Calculated properties

Within r²SCAN, ThNi2Sb2 (P4/nmm) is found to have a calculated VBM–CBM gap of 0.00 eV.
cubic cesium hexafluorogermanate (Cs2GeF6) (Fm-3m) was studied in r²SCAN, where its calculated VBM–CBM gap equals 7.37 eV.
Within GW (G0W0@r2SCAN), MgHg2CdS4 (P-4m2) (start: r²SCAN) is found to have a calculated VBM–CBM gap of 1.17 eV.
orthorhombic AgHgSeBr (Pmma) was studied in HSE06, where its calculated VBM–CBM gap equals 1.91 eV.
tetragonal BeAu2I4 (I41/a) was studied in an optimally tuned hybrid with spin-orbit coupling, where its calculated VBM–CBM gap equals 3.74 eV.
monoclinic Cu2Zn2O3 (C2) was studied in r²SCAN, where its calculated VBM–CBM gap equals 1.03 eV.
Within r²SCAN, hexagonal V3W2Si3 (P63/mcm) is found to have a calculated VBM–CBM gap of 0.00 eV.
Within GW (G0W0@r2SCAN), thiogallate-type cadmium thioaluminate is found to have a calculated VBM–CBM gap of 4.67 eV. In the lab, it shows a band gap of 3.82 eV (single crystal, 295 K, transmittance and reflectance).
Within HSE06, Cs2Mg2(SO4)3 (P63) is found to have a calculated VBM–CBM gap of 7.18 eV.
Within r²SCAN, Sr2Sn (P42/mnm) is found to have a calculated VBM–CBM gap of 0.00 eV.
tetragonal Pt2B2O (I4/mmm) was studied in PBE, where its calculated VBM–CBM gap equals 0.00 eV.
Within HSE06, monoclinic NeAs4XeO6 (Cm) is found to have a calculated VBM–CBM gap of 5.53 eV.
Within HSE06, monoclinic Ga15AlO16(OH)16 (P2) is found to have a calculated VBM–CBM gap of 5.29 eV.
rhombohedral TlLaS2 (R-3m) was studied in HSE06, where its calculated VBM–CBM gap equals 2.61 eV.
orthorhombic BaBe2Se3 (Cmcm) was studied in HSE06, where its calculated VBM–CBM gap equals 3.32 eV.
tetragonal K2Au2ZrTe4 (P42/mcm) was studied in r2SCAN+rVV10, where its calculated VBM–CBM gap equals 1.21 eV.